DFT (r2SCAN) predicts that rhombohedral Co₁₉La₅ (space group R-3m) has a mean atomic volume of 15 Å^3/atom.
r2SCAN+rVV10 predicts that monoclinic C₁₂H₁₂ClNO₅ (space group P2₁) has a mean atomic volume of 10 Å^3/atom.
r2SCAN+rVV10 gives triclinic SmNaCl₄ (space group P-1) a mean atomic volume of 25 Å^3/atom.
r2SCAN+rVV10 predicts that tetragonal CrHg₂Cs₂Br₄ (space group I4/mmm) has a mean atomic volume of 33 Å^3/atom.
DFT (r2SCAN) gives monoclinic SnHg₃Ba₂ (space group Cm) a mean atomic volume of 32 Å^3/atom.
r2SCAN+U predicts that orthorhombic CuY₂BaO₅ (space group Pnma) has a mean atomic volume of 14 Å^3/atom. Measurements on it find a volume of 13.66 Å³/atom (diffraction).
r2SCAN+U+rVV10 predicts that monoclinic Mn₂KCsCl₆ (space group C2/c) has a mean atomic volume of 32 Å^3/atom.
DFT (r2SCAN) predicts that orthorhombic Ni₅Si (space group Amm2) has a mean atomic volume of 10 Å^3/atom.